Computed values

Co2BiCu2In (P3m1, no. 156) by HSE (remark: doubtful: it includes the strain energy of another functional's geometry) -> formation energy 0.23 eV/atom
MnIn12 (Im-3, no. 204) by r²SCAN -> volume 25.1 Å³/atom
Pd3Au3In2 (Pmmm, no. 47), -1% uniaxial strain along [001] by GGA-PBEsol -> energy relative to the unstrained cell 0.354 meV/atom, uniaxial stress, positive in tension -0.651 GPa
PuSn (Fm-3m, no. 225) by r²SCAN (remark: not the ground state) -> calculated band gap 0.00 eV
CsRb2MnO4 (I-42m, no. 121), at 1 GPa by r²SCAN -> net magnetic moment 0.25 μB/atom
ordered CaAl1.5Ga0.5Se4 (Pm, no. 6) by r²SCAN -> volume 25.5 Å³/atom
half-Heusler UPtSn by MACE-MPA-0 (machine-learned potential) -> shear modulus (Hill average) 38.57 GPa, Young's modulus (Hill average) 102.7 GPa, elastic constant C11 149.8 GPa, elastic constant C12 77.57 GPa, elastic constant C44 40.28 GPa, Poisson's ratio (Hill average) 0.332
V15Ta (Cmmm, no. 65) by PET-OMat-S (machine-learned potential) -> volume 13.8 Å³/atom
C6H12Cl2HgN4O3 (P-1, no. 2) by rVV10 -> calculated band gap 2.61 eV
AuAgIn2 (P3m1, no. 156), at 4 GPa by TPSS (remark: doubtful) -> mean Fermi velocity 9.716 10⁵ m/s
FeCoPd6 (P4/mmm), at 5 GPa by LDA -> net magnetic moment 0.85 μB/atom
SrRuFeO6 (P312, no. 149) by HSE -> calculated band gap 1.79 eV
Ca5Au4Tl (P4/mmm, no. 123) by SevenNet-0 (machine-learned potential) -> formation energy -0.75 eV/atom
LaLuAl2O6 (P4/mmm, no. 123), at 6 GPa by HSE06+BSE -> refractive index at 589 nm with excitons 2.163
ordered Ga2Te0.75Se0.25 (Amm2, no. 38) by r²SCAN -> volume 23.8 Å³/atom
Sc5Pt4Zn (P4/mmm, no. 123) by MACE-MPA-0 (machine-learned potential) -> bulk modulus 116 GPa
triclinic tetrathiafulvalene (C6H4S4), at 1.5 GPa by MVS -> hole mass (harmonic mean over directions) 2.202 m_e
CuHg2GaS4 (Fmm2, no. 42) by GGA-PBEsol -> volume 21.6 Å³/atom
Ga2AlB2As5 (Cm, no. 8), -0.5% biaxial strain in the (010) plane by r²SCAN -> calculated band gap 0.80 eV
CN2OSe2 (P212121) by r²SCAN+D3(BJ) -> hole mass (harmonic mean over directions) 3.043 m_e
CoPdAu2In (P3m1, no. 156), +1% uniaxial strain along [0001] by r²SCAN -> calculated band gap 0.00 eV
BaCu4As2 (R-3m, no. 166) by r²SCAN -> calculated band gap 0.00 eV
NbAu2 (P6/mmm, no. 191), -4.5% biaxial strain in the (11-20) plane, other dimensions held by GGA-PBEsol (remark: doubtful) -> mean Fermi velocity 6.232 10⁵ m/s
Sr2Mn2OSe2F2 (I4/mmm, no. 139), no spin by r²SCAN -> density of states within about 0.2 eV of the Fermi level 0.940 states/eV per atom, energy relative to the ferromagnetic start 2346 meV per Mn atom
2H-ScCuO2, +4.5% shear strain between [11-20] and [1-100] by HSE06+BSE -> refractive index at 589 nm with excitons 2.501
LiAs3O8 (C2/m, no. 12), -1.5% biaxial strain in the (001) plane by r²SCAN -> energy relative to the unstrained cell 4.853 meV/atom, mean in-plane stress, positive in tension -4.124 GPa
W5Mo7 (P2/m, no. 10) by r²SCAN-L (remark: doubtful) -> density of states within about 0.4 eV of the Fermi level 0.542 states/eV per atom
C6F15P (R-3, no. 148), at 4.5 GPa by HSE06+D3 -> volume 10.6 Å³/atom; vs experiment: C6F15P (R-3) at ambient pressure: volume 12.85 Å³/atom (100 K, diffraction)
In3Al3Se2Te4 (Cm, no. 8), +1% biaxial strain in the (001) plane by HSE06+D3 -> calculated band gap 1.90 eV
CrMn2Fe (Fm-3m) by WC (remark: doubtful) -> net magnetic moment 1.03 μB/atom
CsKAs3 (Fmmm, no. 69) by r²SCAN -> formation energy -0.56 eV/atom
Pt3ZrTeSe7 (P3m1) by HSE06+D3(BJ) -> calculated band gap 0.00 eV